Computed values

| crystal | symmetry | method | shear elastic modulus [GPa] | E [GPa] | expt. |
|---|---|---|---|---|---|
| M-YTaO4 | C2/c | DFT-r2SCAN | 77 | 200 | YTaO4 (P2/c): Young's modulus = 182 GPa (film, nanoindentation) |
| orthorhombic Nd₈SiO₄(AsO₄)₇ | I222 | DFT-r2SCAN | 45 | 121 | - |
| orthorhombic Rh₂In₃Sb | Fmm2 | DFT-r2SCAN | 45 | 118 | - |
| triclinic KLi₃TiO₄ | P-1 | r²SCAN+rVV10 | 42 | 104 | - |
| tetragonal LiAu₃ | I4/mmm | DFT-r2SCAN | 36 | 98 | - |
| cubic Pb₂CoTaO₆ | Fm-3m | DFT-r2SCAN | 104 | 265 | - |
| rhombohedral ScInTe₂ | R-3m | r²SCAN+rVV10 | 24 | 60 | - |
| rhombohedral Ba₄RhPt₃Si₃Sb | R3 | DFT-r2SCAN | 26 | 70 | - |
| pyrochlore gadolinium stannate | - | DFT-r2SCAN | 99 | 251 | - |
| tetragonal V₇O₈ | I-42m | DFT-r2SCAN | 70 | 184 | - |
| tetragonal Ni₁₁CuSn₂Te₄ | P4mm | DFT-PBEsol | 46 | 122 | - |
| hexagonal WOs₃ | P6₃/mmc | DFT-r2SCAN | 230 | 579 | - |